First-principles data

| crystal | space group | case | lab value | method | volume [Å³ per atom] |
|---|---|---|---|---|---|
| Fr2CdTe2 | Ibam | - | - | DFT (PBEsol) | 46 |
| rhombohedral Pb5C2Ge2Sn | R3m, No. 160 | - | - | optB88-vdW | 28 |
| tetragonal NbPt | P4/mmm, No. 123 | - | - | PET-OMat-S (machine-learned potential) | 17 |
| YCuZn | C2/m | - | - | MACE-MPA-0 (machine-learned potential) | 19 |
| monoclinic HfReSn2S8 | C2/m, No. 12 | - | - | r2SCAN meta-GGA | 23 |
| monoclinic B3AlN4 | Cm, No. 8 | - | - | DFT (PBEsol) | 7 |
| rhombohedral Rh | R-3m, No. 166 | - | Rh (Fm-3m): volume 13.75 Å³/atom (diffraction) | r2SCAN meta-GGA | 14 |
| tetragonal BaRuCuGe2 | I-4m2, No. 119 | - | - | revTPSS | 21 |
| cubic Cs2NaCaF6 | Fm-3m, No. 225 | pressurized to 6 GPa | - | HSE06 hybrid DFT | 16 |
| Mn5Ga | Cmmm | - | - | DFT (PBEsol) | 11 |
| tetragonal NaCuC2 | P4/mmm, No. 123 | - | - | DFT-LDA | 16 |
| monoclinic Se | C2/m, No. 12 | pressurized to 1 GPa | Se (P21/c) at ambient pressure: volume 29.81 Å³/atom (299 K, diffraction) | HSE06+D3(BJ) | 25 |
| tetragonal BeHgS2 | P-4m2, No. 115 | uniaxially strained by -2.25% along [001] | - | DFT-LDA | 19 |
| tetragonal TaP | I41md, No. 109 | uniaxially strained by -1.6% along [110] | - | PET-MAD-S 1.6+D3(BJ) (machine-learned potential) | 15 |
| cubic K2LiGaF6 | Fm-3m, No. 225 | - | - | PET-MAD-S 1.6 (machine-learned potential) | 12 |
| TiAuAl2 | P4/mmm | - | - | BLYP | 17 |
| orthorhombic ScCdSn | Cmcm, No. 63 | - | - | DFT (PBEsol) | 22 |
| cubic Cs2KLuCl6 | Fm-3m, No. 225 | - | - | r2SCAN0 | 34 |
| La6SnSiC2 | Fm-3m | - | - | DFT (PBEsol) | 27 |
| monoclinic LaMgNi2Ga2 | C2/m, No. 12 | - | - | HSE12s | 18 |
| tetragonal KNaCd2Bi2 | P4mm, No. 99 | - | - | rMS-RPBEl | 34 |
| tetragonal GaAl2P2Sb | I-4m2, No. 119 | pressurized to 4 GPa | - | SCAN | 22 |
| ZnHgSTe | Pmm2 | - | - | r2SCAN+SOC | 27 |
| Mg4Te3Se | P63mc | - | - | DFT (PBEsol) | 31 |
| monoclinic SiO2 | C2, No. 5 | uniaxially strained by +0.75% along [100] | unstrained SiO2 (P3221): volume 12.58 Å³/atom (298 K, diffraction) | DFT-LDA | 16 |
| BeHg2ZnTe4 | Pmm2 | - | - | r2SCAN+rVV10+SOC | 29 |
| ferroelectric LiNbO3 | R3c, No. 161 | uniaxially strained by -1.2% along [0001] | unstrained LiNbO3 (R3c): volume 10.62 Å³/atom (293 K, diffraction) | r2SCAN meta-GGA | 11 |
| cubic NiSiP | F-43m, No. 216 | - | - | DFT-LDA | 13 |
| double perovskite NaLa2TaO6 | - | uniaxially strained by +3% along [100] | - | PET-MAD-S 1.6 (machine-learned potential) | 14 |
| tetragonal Ag5Al | P4/mmm, No. 123 | uniaxially strained by +1.5% along [100] | - | HSE06 hybrid DFT | 17 |
| monoclinic Ca3Pd6Sn2Pb | C2/m, No. 12 | - | - | HSE06 hybrid DFT | 22 |
| rhombohedral Cd3PbSe4 | R3m, No. 160 | - | - | DFT (PBEsol) | 30 |